rock-salt LiBr | GGA-PBE | CBM effective mass: 0.35 m_e
Sc2PCl2I, Br_I center in a sheet, 1 out of 4 | HSE | theoretical widest gap in the density of states around EF: 1.789 eV | theoretical energy gap between occupied and unoccupied states: 1.789 eV
ZrPtS2Se2 in Pm, sheet, 1 layer | DFT-LDA | theoretical Eg (direct): 0.968 eV
body-centered cubic Mo, (110)-oriented surface, film thickness 13.4 Å | r²SCAN | work function: 4.59 eV; vs expt.: work function 4.95 eV ((110) face)
TiCuAl2 in Pmn21, No. 31, (100)-oriented surface, film thickness 4.1 Å | GGA-PBEsol | average nearest-neighbor distance: 2.515 Å | film thickness (nucleus to nucleus): 2.413 Å | shortest nearest-neighbor distance: 2.496 Å
WN in P63mc, (10-10) surface, 5.0 Å film | DFT-LDA (remark: doubtful) | electronic DOS in a window of about ±0.4 eV centered on the Fermi energy: 0.781 states/eV per atom
In2SbBi, Si_Bi center (site 2 of 3) in a sheet, 1 out of 6 | DFT-LDA (remark: doubtful) | electronic DOS in a window of about ±0.4 eV centered on the Fermi energy: 0.347 states/eV per atom
Ta2O5, (010) thin film, ≈13-Å-thick layer | GGA-PBE | theoretical E_gap: 1.08 eV